{"formula": "rhombohedral YAg₃Te₃", "sg": "R3̄", "xc": "r²SCAN", "high-frequency dielectric constant ε_∞ (r2SCAN)": 10.09}
{"formula": "cubic Ru₂HfSi(331) slab", "sg": "Fm3̄m", "xc": "r²SCAN", "surface formation energy [J/m²]": 2.7}
{"formula": "Pb7BiTe8", "sg": "Fm-3m", "case": "no spin", "xc": "r2SCAN+rVV10", "formation energy per atom [eV atom⁻¹]": -0.4}
{"formula": "MnTa2O6", "sg": "P42/mnm", "xc": "HSE06", "formation energy per atom [eV atom⁻¹]": -2.8}
{"formula": "trigonal Ag₂Ta₆N₅", "sg": "P3̄m1", "xc": "LDA", "incompressibility [GPa]": 276}
{"formula": "Ge2SiN4", "sg": "P21/m", "case": "neutral Si vacancy, Si-rich", "xc": "r²SCAN", "ΔE_f [eV]": 9.4}
{"formula": "orthorhombic Lu₂YSiC", "sg": "Cmcm", "xc": "GGA-PBEsol", "volumetric mass density [g/cm3]": 8.05, "formation energy with respect to competing phases [meV atom⁻¹]": 47, "electronic density of states at the Fermi level N(E_F) [per eV per atom]": 0.64}
{"formula": "orthorhombic Ca₂₃HfSn₄O₃₂", "sg": "Amm2", "xc": "r2SCANh", "cell volume per atom [Å³/atom]": 14}
{"formula": "tetragonal BaMg₂Ga₂N₄(110) slab", "sg": "P4/m", "xc": "r²SCAN", "surface formation energy [J/m²]": 1.0}
{"formula": "orthorhombic RuB₂(110) slab", "sg": "Pmmn", "xc": "r²SCAN", "surface formation energy [J/m²]": 2.2}
{"formula": "orthorhombic RuN₂", "sg": "Pnnm", "xc": "r²SCAN", "incompressibility [GPa]": 311, "measured": "bulk modulus 330 GPa (equation of state)"}
{"formula": "Fe7Co11", "sg": "Cmmm", "xc": "r²SCAN", "shear modulus μ [GPa]": 113, "E [GPa]": 286}
{"formula": "monoclinic Zr₂N₂Po", "sg": "P2₁/c", "xc": "r²SCAN", "formation energy per atom [eV atom⁻¹]": -1.6}
{"formula": "monoclinic ZnBeAlPN₄(010) slab", "sg": "P2₁/c", "xc": "r²SCAN", "ionization potential [eV]": 5.5}
{"formula": "BiSc3S6", "sg": "P21/m", "case": "(100) surface", "xc": "r²SCAN", "surface formation energy [J/m²]": 0.6}
{"formula": "orthorhombic CrCl₂F", "sg": "Immm", "xc": "r2SCAN+U+rVV10", "cell volume per atom [Å³/atom]": 19}
{"formula": "orthorhombic Cu₂O(170) slab", "sg": "Cccm", "xc": "r2SCAN+U+rVV10", "remark": "may be polar", "surface formation energy [J/m²]": 1.1}
{"formula": "rhombohedral Ca₃SnBr₈", "sg": "R3̄m", "xc": "HSE06", "computed energy gap [eV]": 3.1}
{"formula": "orthorhombic RbV₁₆S₄", "sg": "Cmmm", "xc": "r²SCAN", "remark": "the magnetic order is undecided", "net spin moment [μB per atom]": 0.0}
{"formula": "Ag3Mg8InGa4Se16", "sg": "P-4m2", "xc": "HSEsol", "volumetric mass density [g/cm3]": 4.38, "formation energy with respect to competing phases [meV atom⁻¹]": 72}
{"formula": "trigonal Al₄V₂O₉(112̄2) slab", "sg": "P3̄c1", "xc": "r²SCAN", "surface formation energy [J/m²]": 1.8}
{"formula": "orthorhombic NaGeSi₂As₃", "sg": "Pnma", "xc": "r2SCAN+rVV10", "volumetric mass density [g/cm3]": 3.49, "crystal binding energy relative to isolated atoms [eV atom⁻¹]": 3.63}
{"formula": "orthorhombic TaWReC₂N", "sg": "Amm2", "case": "Hᵢ center", "xc": "r²SCAN", "binding energy for single-H insertion [eV]": -1.48, "ΔV on adding one H atom [Å3]": 2.8, "change in total cell magnetisation on addition of one hydrogen atom [Bohr magnetons]": 0.00}
{"formula": "monoclinic CsPd₂Rh₂O₈", "sg": "P2₁/m", "xc": "r²SCAN", "shear modulus μ [GPa]": 24, "E [GPa]": 61}